| formula | symmetry | system | measured | functional | result |
|---|---|---|---|---|---|
| MnFe$_2$O$_4$ | #156 | - | MnFe2O4 (Fd-3m): optical gap = 1.5 eV (nanostructure, 6 nm, diffuse reflectance) | r2SCAN+U+rVV10 | theoretical band-gap energy 0.8 eV |
| Cs$_{10}$CrO$_5$(N$_3$)$_5$F | #1 | - | - | r2SCAN+rVV10 | E$_f$ -0.9 eV atom⁻¹ |
| FeAl | #123 | - | - | r2SCAN | magnetization 0.00 T; Fermi-level spin polarization magnitude 0.00 %; energy change from FM to the most stable non-FM ordering -179.5 meV per magnetic atom |
| LiLu(NO3)4 | P1 | - | - | HSE06 | theoretical E$_g$ (direct) 5.83 eV; mass density 1.79 g/cm³; E$_{hull}$ (compound itself excluded from the hull) 5 meV atom⁻¹ |
| CaGa$_2$WTe$_6$ | #162 | - | - | r2SCAN | E$_f$ -0.4 eV atom⁻¹ |
| AgSn$_2$Bi$_3$ | #164 | - | - | r2SCAN+rVV10 | E$_f$ 0.1 eV atom⁻¹ |
| Ni$_5$PtO$_8$ | #71 | - | - | r2SCAN+U | mass density 7.03 g/cm³; E$_{hull}$ (compound itself excluded from the hull) 23 meV atom⁻¹ |
| K$_2$GeSiB$_6$ | #160 | - | - | r2SCAN | mean atomic volume 13 Å3/atom |
| Ti$_2$Ni$_4$P$_3$ | #6 | - | - | r2SCAN+rVV10 | mass density 6.57 g/cm³; E$_{hull}$ (compound itself excluded from the hull) 4 meV atom⁻¹; cohesive energy (E$_{coh}$) 5.40 eV atom⁻¹; electronic DOS g(E$_F$) 0.51 per eV per atom |
| Ac$_2$Ni$_3$O$_9$ | #197 | - | - | r2SCAN | magnetization M 0.0 μB/atom |
| Ta$_3$Nb$_2$Ir$_{15}$ | #123 | - | - | r2SCAN | mass density 20.25 g/cm³; E$_{hull}$ (compound itself excluded from the hull) 4 meV atom⁻¹; cohesive energy (E$_{coh}$) 7.90 eV atom⁻¹; electronic DOS g(E$_F$) 0.29 per eV per atom |
| PtIrBr$_7$ | #70 | - | - | r2SCAN+rVV10 | mass density 6.47 g/cm³; E$_{hull}$ (compound itself excluded from the hull) 2 meV atom⁻¹; cohesive energy (E$_{coh}$) 3.02 eV atom⁻¹ |
| Ru2VO4F2 | Pbcn | - | - | r2SCAN+U | E$_f$ -1.8 eV atom⁻¹ |
| CaSnO3 | Pnma | (140) surface | - | r2SCAN | surface energy γ 1.5 J m⁻² |
| FeOCl | Pmmn | - | bulk modulus = 45 GPa (FeOCl type, 6 K, XRD equation of state) | r2SCAN+U | K$_0$ 31 GPa |
| YInW$_2$N$_6$ | #5 | no spin | - | r2SCAN | E$_f$ -0.7 eV atom⁻¹ |
| BaMoS$_3$ | #150 | - | - | r2SCAN | mean atomic volume 28 Å3/atom |
| cubic double perovskite Ba$_2$GdRuO$_6$ | - | - | - | r2SCAN | magnetization M 0.0 μB/atom |
| Cu2RhTiO6 | #58 | - | - | r2SCAN | theoretical band-gap energy 0.2 eV |
| Sr$_7$Tc$_8$O$_{24}$ | #221 | - | - | r2SCAN | theoretical band-gap energy 0.0 eV |
| Zn$_3$HfS$_5$ | #31 | - | - | r2SCAN+rVV10 | mean atomic volume 20 Å3/atom |
| Fe$_4$CoPt$_2$Ga(001) | #123 | - | - | r2SCAN | surface energy γ 2.2 J m⁻² |
| ordered Rb0.5K1.5NaAlH6 | Pn-3m, no. 224 | - | - | r2SCAN | K$_0$ 29 GPa |
| Rb$_4$Ba$_6$Ni$_5$Ir$_5$O$_{30}$ | #166 | - | - | r2SCAN | mass density 6.97 g/cm³; cohesive energy (E$_{coh}$) 4.80 eV atom⁻¹ |